DFT results

Ta2Mo3C5 [P-6m2]; PBE; density of states within about 0.2 eV of the Fermi level 0.419 states/eV per atom
Z-phase NbCrN; PBEsol; density of states within about 0.2 eV of the Fermi level 0.391 states/eV per atom
Ge2Si3C3Sn2 [#156], +1.5% (0001) biaxial strain, out-of-plane dimension fixed; rev-vdW-DF2; density of states within about 0.2 eV of the Fermi level 0.165 states/eV per atom; energy relative to the unstrained cell 5.050 meV/atom; mean in-plane stress, positive in tension 3.319 GPa
Sn2S3Te [#156], in the Mo2S3Te lattice; PBE+D3(BJ); density of states within about 0.2 eV of the Fermi level 0.292 states/eV per atom
Ba2N [#166]; LDA; density of states within about 0.2 eV of the Fermi level 0.667 states/eV per atom; mean Fermi velocity 2.751 10⁵ m/s
CdSiTe2 [P-6m2]; rSCAN (remark: doubtful); density of states within about 0.2 eV of the Fermi level 0.188 states/eV per atom
NiW2 [#225]; PBEsol; density of states within about 0.2 eV of the Fermi level 1.210 states/eV per atom; mean Fermi velocity 3.925 10⁵ m/s
Zn2Ga2C3 [#160]; PBE; density of states within about 0.2 eV of the Fermi level 0.478 states/eV per atom
GeSi2C2Sn [#156]; rev-vdW-DF2; density of states within about 0.2 eV of the Fermi level 0.319 states/eV per atom
HfWO4 [#65], -3% uniaxial strain parallel to [001]; PBE; density of states within about 0.2 eV of the Fermi level 0.672 states/eV per atom; energy relative to the unstrained cell 6.555 meV/atom; uniaxial stress, positive in tension -5.927 GPa
La3Tl [#221], +0.5% (001) biaxial strain; PBE; density of states within about 0.2 eV of the Fermi level 1.295 states/eV per atom
HgZnSTe [R3m]; PBEsol; density of states within about 0.2 eV of the Fermi level 0.063 states/eV per atom
HfTiN [#65], -0.5% uniaxial strain parallel to [100]; PBEsol; density of states within about 0.2 eV of the Fermi level 0.452 states/eV per atom; energy relative to the unstrained cell 0.393 meV/atom; uniaxial stress, positive in tension -1.770 GPa
HfTa2C3 [#164], -3.6% (0001) biaxial strain, out-of-plane dimension fixed; PBE; density of states within about 0.2 eV of the Fermi level 0.272 states/eV per atom; energy relative to the unstrained cell 75.32 meV/atom; mean in-plane stress, positive in tension -30.20 GPa
AuBiOSe [#160]; PBE; density of states within about 0.2 eV of the Fermi level 0.212 states/eV per atom; mean Fermi velocity 3.426 10⁵ m/s
rock-salt TiN [Fm-3m]; PBE; density of states within about 0.2 eV of the Fermi level 0.421 states/eV per atom; mean Fermi velocity 7.060 10⁵ m/s; shear modulus (Hill average) 188.0 GPa; Young's modulus (Hill average) 460.6 GPa; elastic constant C11 578.4 GPa; elastic constant C12 128.9 GPa; vs experiment: shear modulus = 173 GPa (Brillouin scattering), Young's modulus = 450 GPa (298 K), C11 = 625 GPa (cubic), C12 = 165 GPa (cubic)
face-centered cubic Au; MS2; density of states within about 0.2 eV of the Fermi level 0.280 states/eV per atom; mean Fermi velocity 13.52 10⁵ m/s; shear modulus (Hill average) 24.57 GPa; Young's modulus (Hill average) 70.47 GPa; elastic constant C11 196.4 GPa; elastic constant C12 169.3 GPa; vs experiment: shear modulus = 27.8 GPa (298 K), Young's modulus = 79 GPa, C11 = 190 GPa (fcc, 298 K), C12 = 163.8 GPa (fcc, single crystal, 298 K, adiabatic)
Ba2PbSnO6 [#123], -2.25% (001) biaxial strain, out-of-plane dimension fixed; PBEsol; density of states within about 0.2 eV of the Fermi level 0.019 states/eV per atom; energy relative to the unstrained cell 17.14 meV/atom; mean in-plane stress, positive in tension -8.384 GPa
Zr2Ti3N5 [R-3m], at 4.5 GPa; BLYP; density of states within about 0.2 eV of the Fermi level 0.393 states/eV per atom
In2Al2PAs3 [#160]; BLYP; density of states within about 0.2 eV of the Fermi level 0.464 states/eV per atom
GaAlO3 [#160]; r2SCAN (remark: doubtful); density of states within about 0.2 eV of the Fermi level 0.032 states/eV per atom
HfZr [#187], -3% (0001) biaxial strain; LDA; density of states within about 0.2 eV of the Fermi level 1.067 states/eV per atom; mean Fermi velocity 3.097 10⁵ m/s
CoNiGeSi [P21/m], +2% biaxial strain in the (010) plane; PBEsol; density of states within about 0.2 eV of the Fermi level 0.379 states/eV per atom; energy relative to the unstrained cell 4.079 meV/atom; mean in-plane stress, positive in tension 2.559 GPa
Ni2GaBi [#31], +1.6% (001) biaxial strain, out-of-plane dimension fixed; PBE; density of states within about 0.2 eV of the Fermi level 0.612 states/eV per atom; energy relative to the unstrained cell 4.681 meV/atom; mean in-plane stress, positive in tension 2.978 GPa